DFT results

In2AlP2As in Cm, at 0.5 GPa; PBEsol (remark: without LO-TO splitting); highest zone-center phonon: 407 cm⁻¹
tetragonal MgZnGeS4 in I-4; PBEsol (remark: without LO-TO splitting); highest zone-center phonon: 383 cm⁻¹
trigonal Ga3AlAs2Sb2 in P3m1, -3% biaxial strain in the (11-20) plane, other dimensions held; PBEsol (remark: without LO-TO splitting); highest zone-center phonon: 369 cm⁻¹
monoclinic InGa3NAs3 in Pm, +2% biaxial strain in the (010) plane; r2SCAN (remark: without LO-TO splitting); highest zone-center phonon: 522 cm⁻¹
orthorhombic PbTi2O5 in Pmmn; r2SCAN (remark: without LO-TO splitting); highest zone-center phonon: 870 cm⁻¹
rhombohedral Nb2B in R-3m; r2SCAN (remark: without LO-TO splitting); highest zone-center phonon: 871 cm⁻¹
PdPtH6 in R-3; rev-vdW-DF2 (remark: without LO-TO splitting); highest zone-center phonon: 1979 cm⁻¹
tetragonal CuGa2AsS2 in I-4m2; LDA (remark: without LO-TO splitting); highest zone-center phonon: 358 cm⁻¹
PtPbF6 in R-3; r2SCAN (remark: without LO-TO splitting); highest zone-center phonon: 591 cm⁻¹
rhombohedral GaAl3AsSb3 in R3m; PET-OMat-S+D3(BJ) (machine-learned potential) (remark: without LO-TO splitting); highest zone-center phonon: 362 cm⁻¹
Zn4SeTe3 in R3m; PBEsol (remark: without LO-TO splitting); highest zone-center phonon: 219 cm⁻¹
yuanjiangite (AuSn), +2.4% biaxial strain in the (0001) plane; WC (remark: without LO-TO splitting); highest zone-center phonon: 172 cm⁻¹
hexagonal TaAs2 (tantalum diarsenide) in P6422; PBEsol (remark: without LO-TO splitting); highest zone-center phonon: 214 cm⁻¹; vs experiment: TaAs2 (monoclinic, C2/m): highest zone-centre phonon = 286.3 cm⁻¹ (single crystal, 10 K, polarized Raman scattering)
rhombohedral NiSn2 in R-3m, on the lattice of AuSn2; r2SCAN (remark: without LO-TO splitting); highest zone-center phonon: 90 cm⁻¹
rhombohedral KNaBa2Br6 in R3; HSE06 (remark: without LO-TO splitting); highest zone-center phonon: 128 cm⁻¹
cubic ReRuRhGe in F-43m; MACE-MPA-0 (machine-learned potential) (remark: without LO-TO splitting); highest zone-center phonon: 145 cm⁻¹
monoclinic SnGeSe4 in C2/m, +0.75% biaxial strain in the (100) plane; optB88-vdW (remark: without LO-TO splitting); highest zone-center phonon: 238 cm⁻¹
BSe in R-3m; PBEsol+D3(BJ) (remark: without LO-TO splitting); highest zone-center phonon: 1060 cm⁻¹
rhombohedral NaLaTe2 in R-3m; PBEsol (remark: without LO-TO splitting); highest zone-center phonon: 154 cm⁻¹
monoclinic TeI3 in Cm, on the lattice of TeBr3; rVV10 (remark: without LO-TO splitting); highest zone-center phonon: 183 cm⁻¹
rhombohedral YInTe2 in R-3m; SOGGA (remark: without LO-TO splitting); highest zone-center phonon: 185 cm⁻¹
cubic CsRbAuI in F-43m; r2SCAN (remark: without LO-TO splitting); highest zone-center phonon: 71 cm⁻¹
cubic AgTl2AlF6 in Fm-3m; PBEsol (remark: without LO-TO splitting); highest zone-center phonon: 555 cm⁻¹
Ca2Au in Cmce, +0.5% uniaxial strain along [100]; PBEsol (remark: without LO-TO splitting); highest zone-center phonon: 178 cm⁻¹
Ni2B in I4/mcm, at 3 GPa; r2SCAN (remark: without LO-TO splitting); highest zone-center phonon: 507 cm⁻¹
cubic RuAuZnSn in F-43m; r2SCAN (remark: doubtful: differences from other cells or methods may come from unequal k-meshes, smearings or other settings; without LO-TO splitting); highest zone-center phonon: 163 cm⁻¹
GaAlN2 in R3m, +2% biaxial strain in the (10-10) plane; PBEsol (remark: without LO-TO splitting); highest zone-center phonon: 746 cm⁻¹
Mg2Cu3Sb in R-3m; MACE-MPA-0 (machine-learned potential) (remark: without LO-TO splitting); highest zone-center phonon: 262 cm⁻¹
wurtz-stannite Cu2CdSiSe4, +1% uniaxial strain along [010]; HSE06 (remark: without LO-TO splitting); highest zone-center phonon: 427 cm⁻¹
monoclinic RbCdIrBr4Cl2 in C2; PBEsol (remark: without LO-TO splitting); highest zone-center phonon: 320 cm⁻¹
tetragonal Cs2PbCl2At2 in I4/mmm, -2% uniaxial strain along [110]; PBEsol (remark: without LO-TO splitting); highest zone-center phonon: 141 cm⁻¹
orthorhombic Hf2N2Te in Immm; PBEsol (remark: without LO-TO splitting); highest zone-center phonon: 661 cm⁻¹